Calculated properties

Calculations on strontium magnesium chloride (SrMgCl$_{4}$) [R$\bar{3}$m] with LDA (VWN) yield an average electron effective mass of 0.37 m0. With DFT (LDA), we obtain for M'-O$_{4}$TaY (biaxially strained by -3% in the (100) plane) a volume of 11.3 Å3/atom. In the lab, unstrained O4TaY (P2/c) shows a volume of 12.22 Å³/atom (diffraction).